SrLuFe2O5 (P4/mmm) / r2SCAN+rVV10 / cell volume per atom 12 Å3/atom
C18H10Cl2N2O4 (P2_1/c) / r2SCAN+rVV10 / cell volume per atom 10 Å3/atom; vs measured: volume = 10.73 Å³/atom (300 K, diffraction)
RbAg3I6 (Cmmm), at 3 GPa / DFT (PBEsol) / cell volume per atom 32 Å3/atom
AgCuF6 (P312) / r2SCAN meta-GGA / cell volume per atom 12 Å3/atom
PbZnS2 (P3m1), at 2 GPa / r2SCAN meta-GGA / cell volume per atom 25 Å3/atom
Au2Ga (Fm-3m) / HSE06 hybrid DFT / cell volume per atom 19 Å3/atom; vs measured: Au2Ga (Cmc21): volume = 16.81 Å³/atom (diffraction)
Mo6SnPb (Pm-3), ε_biax = -0.75% in the (001) plane / r2SCAN meta-GGA / cell volume per atom 17 Å3/atom
CoGe2 (I4/mcm) / vdW-DF3-opt2 / cell volume per atom 14 Å3/atom
Sn3SiC2 (P1), at 5 GPa / r2SCAN meta-GGA / cell volume per atom 18 Å3/atom
Hf2IrPdSi2 (Pmc2_1) / PET-OMat-S (machine-learned potential) / cell volume per atom 16 Å3/atom
Rb2K2AuBr2Cl (P2/m), +1.2% biaxial strain in the (001) plane / DFT-LDA / cell volume per atom 33 Å3/atom
SrAg3Ga2 (P6/mmm) / AM05 / cell volume per atom 20 Å3/atom
Ba2CdH6 (I4/mmm) / SevenNet-l3i5 (machine-learned potential) / cell volume per atom 15 Å3/atom
A15 Nb3Pt, ε_biax = -2% in the (110) plane / DFT (PBEsol) / cell volume per atom 17 Å3/atom; vs measured: unstrained Nb3Pt (Pm-3n): volume = 17.13 Å³/atom (diffraction)
Co3Pd (P-6m2) / BEEF-vdW / cell volume per atom 12 Å3/atom
L12 Ni3Au / MACE-MPA-0 (machine-learned potential) / cell volume per atom 13 Å3/atom
crystalline borazine (BNH2), at 1 GPa / HSE06+D3(BJ) / cell volume per atom 9 Å3/atom; vs measured: BNH2 (P43212) at ambient pressure: volume = 10.14 Å³/atom (diffraction)
PbGeSi (P-3m1), ε_biax = -1.2% in the (0001) plane / r2SCAN meta-GGA / cell volume per atom 27 Å3/atom
CaSnS3 (Pm-3m), at 12 GPa / vdW-DF-cx / cell volume per atom 22 Å3/atom
BaIr2Ga5 (Immm) / DFT (PBEsol) / cell volume per atom 19 Å3/atom
Pt3AgCu2Al2 (Pmmm) / r2SCAN+rVV10 / cell volume per atom 14 Å3/atom
Hg4MnSe4Te (I-4) / HSE06 hybrid DFT / cell volume per atom 30 Å3/atom
A15 Zr3Au / PET-OMat-S (machine-learned potential) / cell volume per atom 21 Å3/atom; vs measured: volume = 20.64 Å³/atom (diffraction)
MgHg3Se4 (Pc) / DFT (PBEsol) / cell volume per atom 28 Å3/atom
Hg3Zn2Te5 (R3m) / Stillinger-Weber (force field) / cell volume per atom 31 Å3/atom
MgZnAl4Se8 (R3m) / MACE-MPA-0 (machine-learned potential) / cell volume per atom 22 Å3/atom
PbTaNbO6 (P-1), P-1 atomic arrangement with 33% mixed pairs / r2SCAN meta-GGA / cell volume per atom 15 Å3/atom
Cu2Se (P-3m1) / r2SCAN+rVV10 / cell volume per atom 15 Å3/atom; vs measured: Cu2Se (F-43m): volume = 16.60 Å³/atom (diffraction)
EuNiSn3 (I4mm) / r2SCAN meta-GGA / cell volume per atom 24 Å3/atom
AuCuIn2Sn4 (P3m1) / r2SCAN meta-GGA / cell volume per atom 25 Å3/atom
MgVF6 (C2/m), ε_biax = -1% in the (100) plane / MACE-MPA-0+D3(BJ) (machine-learned potential) / cell volume per atom 14 Å3/atom
Hf3Pt2NiSi3 (P3m1) / SCAN / cell volume per atom 17 Å3/atom